Calculations on HfTa5C6 (hafnium tantalum carbide) (space group P-3m1) with r2SCAN-L (remark: doubtful: it includes the strain energy of another functional's geometry) yield an E_f of -0.77 eV/atom.
With SCAN, we obtain for AlGeO3 (space group P-31m) a conduction-band effective mass of 0.42 m₀.
With r2SCAN+D3(BJ)-ATM, we obtain for YScO3 (space group Imma) (at 15 GPa) a lowest optical-branch frequency at the BZ center (negative for an imaginary mode) of -121.6 cm-1, a one-third of the trace of the high-frequency dielectric tensor of 4.398 and a long-wavelength refractive index n∞ averaged over polarisation directions of 2.097.
With AM05, we obtain for chalcopyrite magnesium silicon arsenide an E_f of -0.28 eV/atom.
With SCAN+rVV10, we obtain for LiTl4F5 (space group I4/m) (remark: doubtful: it includes the strain energy of another functional's geometry) an E_f of -2.13 eV/atom.
Calculations on Ta5NbC2N4 (space group Amm2) with DFT (r2SCAN) yield a cell volume per atom of 11.6 Å³/atom.
Calculations on Pb7STe6 (space group R-3m) with DFT-PBEsol yield a cell volume per atom of 32.2 Å³/atom.
Calculations on Co2GaGe (space group Fm-3m) (+1.5% biaxial strain in the (001) plane) with MACE-MPA-0 (machine-learned potential) yield a lowest optical-branch frequency at the BZ center (negative for an imaginary mode) of 148.2 cm-1.
With PET-MAD-S 1.6 (machine-learned potential), we obtain for YScCS (space group P-3m1) a bulk elastic modulus of 105 GPa.
With hybrid DFT (HSE06), we obtain for CsLiZnS2 (cesium lithium zinc sulfide) (space group I-4m2) a cell volume per atom of 23.4 Å³/atom.
With DFT-PBEsol, we obtain for TaNbGe3As (space group Cm) a near-Fermi-level density of states (DOS, window half-width ≈ 0.2 eV) of 0.528 states/eV per atom.
Calculations on Co4AlSi3 (cobalt aluminum silicide) (space group Im-3m) with RPA@PBEsol (remark: doubtful: it includes the strain energy of another functional's geometry) yield an E_f of -0.35 eV/atom.
Calculations on InAl3P4 (space group Pm) with DFT-PBEsol (remark: without LO-TO splitting) yield a highest-frequency Γ mode without LO–TO splitting of 440 cm-1.
With DFT (r2SCAN), we obtain for MgCa2F6 (space group P-31m) (+1.5% uniaxial strain along [0001]) a static dielectric constant κ of 6.5.
With PET-OMAD-S (machine-learned potential), we obtain for ScGaN2 (scandium gallium nitride) (space group P2/m) ((100) in-plane biaxial strain of +2.4%) a cell volume per atom of 10.7 Å³/atom.
With DFT (r2SCAN), we obtain for CsK4H5 (cesium potassium hydride) (space group C2/m) a cell volume per atom of 24.6 Å³/atom.
With r2SCAN+D3(BJ), we obtain for CdAu2GeS2Se2 (space group C2) a conduction-band effective mass of 0.54 m₀.
With DFT-PBEsol, we obtain for Hf3ZrN3 (space group R3m) a lowest optical-branch frequency at the BZ center (negative for an imaginary mode) of 44.09 cm-1.
With r2SCAN+SOC, we obtain for W2Mo2Te5Se3 (space group Pm) (remark: doubtful: it includes the strain energy of another functional's geometry) an E_f of -0.33 eV/atom.
In experiments on Mg3NF3 (Pm-3m), the volume is 10.71 Å³/atom (diffraction). With DFT (LDA), we obtain for Mg3NF3 (space group Pm-3m) a cell volume per atom of 10.3 Å³/atom.
Calculations on Na2LiTaS4 (sodium lithium tantalum sulfide) (space group P-42m) with hybrid DFT (HSE06) (remark: without LO-TO splitting) yield a highest-frequency Γ mode without LO–TO splitting of 444 cm-1.
With DFT-PBEsol, we obtain for Ca2BiSbO6 (space group R-3) an elastic stiffness coefficient c33 of 169.2 GPa, an elastic stiffness coefficient c44 of 58.41 GPa, a Voigt-Reuss-Hill Poisson ratio ν_VRH of 0.294, a longitudinal wave velocity of the polycrystalline aggregate of 5.854 km/s, a transverse wave speed cT in a polycrystalline solid of 3.162 km/s and an elastic Debye temperature θD of 435.5 K.
Calculations on Ga2Se3 (space group I41md) (+2.4% biaxial strain in the (001) plane) with DFT-PBEsol (remark: without LO-TO splitting) yield a highest-frequency Γ mode without LO–TO splitting of 293 cm-1.
With DFT-PBEsol, we obtain for Pb2Ag2SeTeF2 (space group P4mm) an E_f of -0.99 eV/atom.